Calculated properties

Calculations on chalcopyrite MgSnP₂ (uniaxial strain ε = +3.6% along [110]) with HSE06 yield a theoretical direct band gap of 1.952 eV.

With HSEsol, we obtain for Sr₂ZnPAs in Cmc2₁ a theoretical direct band gap of 1.239 eV and a hole effective mass (harmonic mean over directions) of 0.335 m₀.

Calculations on Hf₂SnS₃Se₃ in P3m1 (under biaxial strain of -3% in the (0001) plane) with r2SCAN+D3(BJ) (remark: doubtful: the gap is so narrow that the bands may be crossed or inverted) yield a theoretical direct band gap of 1.409 eV.

With LDA, we obtain for Ga₂SeTe₂ in Cc (under biaxial strain of -1.5% in the (010) plane) a theoretical direct band gap of 0.977 eV. Experimentally, unstrained Ga2SeTe2 (defect zincblende with ordered vacancy planes, F-43m) has a band gap of 1.22 eV (optical transmission and reflectance).

Calculations on GaAlB₂N₄ in Amm2 with DD-PBE0 yield a theoretical direct band gap of 4.771 eV.

Calculations on RbNbSe₃ in Cmc2₁ (under biaxial strain of +2% in the (001) plane) with r2SCANh yield a theoretical direct band gap of 0.621 eV.

With TASK, we obtain for ordered AlP₀.₆As₀.₄ in Imm2 (at 1 gigapascals) a theoretical direct band gap of 2.365 eV.

Calculations on orthorhombic SiSe2 in Ibam with HSE06+D3(BJ) yield a theoretical direct band gap of 2.930 eV.

Calculations on Al2AsSb in P-4m2 (-1.5% uniaxial strain along [110]) with WC yield a theoretical direct band gap of 0.568 eV.

Calculations on Ba₂AlNbO₆ in Fm-3m with QSGW yield a theoretical direct band gap of 5.673 eV.

Calculations on cuprite Cu₂O (under biaxial strain of +2% in the (110) plane) with HSE06 yield a theoretical direct band gap of 1.964 eV. In experiments on unstrained Cu2O (Pn-3m), the band gap is 2.17 eV.

With HSEsol, we obtain for Li₂CdSiSe₄ in I-42m a theoretical direct band gap of 2.970 eV and a hole effective mass (harmonic mean over directions) of 1.149 m₀.